Ge1 Si1 (P3m1, #156), (0001) biaxial strain, ε = +3% | DFT (PBEsol) | lowest optical phonon at the zone centre (negative if imaginary): 55.42 cm⁻¹
zincblende CdTe, cell parameters taken from HgTe | PBE+D3(BJ) | theoretical band gap: 0.63 eV; vs experiment: unstrained CdTe (sphalerite, F-43m): band gap = 1.5 eV (at Γ)
Mo1 Se4 W1 (P$\bar{6}$m2, #187) | rev-vdW-DF2 | energy of formation: -0.62 eV/atom
Al1 As1 In7 P7 (Pm, #6), (001) biaxial strain, ε = +1% | DFT (r2SCAN) | lattice constant a: 7.266 Å | lattice constant b: 4.195 Å | lattice constant c: 13.71 Å | density: 4.533 g/cm³ | mean distance to the nearest neighbour: 2.520 Å | shortest distance from In to its first shell of neighbours: 2.536 Å
Te-I, (0001) biaxial strain, ε = +0.75% | r2SCAN+D3(BJ) | energy relative to the unstrained cell: 0.001 meV/atom | mean in-plane stress, positive in tension: 0.188 GPa
Br1 I1 Pb1 (P4/nmm, #129) | DFT (LDA) | volume: 34.3 Å³/atom
NaCl-type InSb | revTPSS | density of states within about 0.4 eV of the Fermi level: 0.579 states/eV per atom | energy relative to the wurtzite structure: 50.04 meV/atom
Fe1 La1 O6 Pb1 Ti1 (F$\bar{4}$3m, #216) | DFT (PBEsol) | net moment: 0.10 μB/atom
α-BaSnP$_2$O$_8$, uniaxially strained by +1.6% along [001] | DFT (PBE) | mean electron mass: 0.70 m_e
WC-type TaN | DFT (PBEsol) (remark: without LO-TO splitting) | top optical phonon: 554 cm-1
B2 ScPt | SevenNet-0 (machine-learned potential) | shear modulus (Hill average): 8.39 GPa | Young's modulus (Hill average): 24.64 GPa | elastic constant C11: 132.8 GPa | elastic constant C12: 132.1 GPa | elastic constant C44: 26.24 GPa | Poisson's ratio (Hill average): 0.469
WC-type NbN | DFT (PBEsol) | volume: 10.7 Å³/atom; vs experiment: volume = 10.44 Å³/atom (diffraction)
In1 La1 N2 (P4/mmm, #123), under 12 GPa | r2SCAN+rVV10 (remark: doubtful) | mean Fermi velocity: 3.211 10⁵ m/s
Br1 I1 Mg1 (P3m1, #156), uniaxially strained by +0.8% along [11$\bar{2}$0] | PBE+D3(BJ) (remark: without LO-TO splitting) | top optical phonon: 277 cm-1
Al1 In2 P2 Sb1 (Imm2, #44) | DFT (LDA) | theoretical band gap: 0.15 eV
Cd1 N1 Sb1 Sn1 (P3m1, #156) | PET-OMat-S (machine-learned potential) (remark: without LO-TO splitting) | top optical phonon: 533 cm-1
Pt1 Si1 V1 (F$\bar{4}$3m, #216) | DFT (PBEsol) | density of states within about 0.2 eV of the Fermi level: 0.797 states/eV per atom | mean Fermi velocity: 1.729 10⁵ m/s | spin polarisation near the Fermi level: 94.57 % | shear modulus (Hill average): 51.29 GPa | Young's modulus (Hill average): 141.1 GPa | elastic constant C11: 228.5 GPa
C (Fd-3m), -0.75% biaxial strain in the (111) plane | DFT (PBE) (remark: without LO-TO splitting) | top optical phonon: 1317 cm-1; vs experiment: unstrained C (diamond, Fd-3m): highest zone-centre phonon = 1331 cm⁻¹ (Raman)
Hf1 O4 Ti1 (P$\bar{4}$2$_1$m, #113) | PW91 | hole mass (harmonic mean over directions): 2.620 m_e
trigonal YGaAl2N4 (P3m1), lattice parameters set to InGaAl2N4 values | DFT (r2SCAN) | theoretical band gap: 2.41 eV
Br6 Cd1 Ge1, freestanding sheet | DFT (LDA) | ionization energy: 7.00 eV
Ga3 Lu1 Te4 (I422, #97) | PET-OMat-S (machine-learned potential) | volume: 26.4 Å³/atom
Hf1 S1 Se1, freestanding sheet | DFT (LDA) | lattice constant a: 3.619 Å | mean distance to the nearest neighbour: 2.551 Å | height between the outermost atoms: 2.996 Å
Bi2 O3 (Fdd2, #43) | PBE+D3(BJ) | lattice constant a: 10.98 Å | lattice constant b: 17.12 Å | lattice constant c: 3.504 Å | density: 9.395 g/cm³ | mean distance to the nearest neighbour: 2.223 Å; vs experiment: Bi2 O3 (α, P21/c): density = 9.39 g/cm³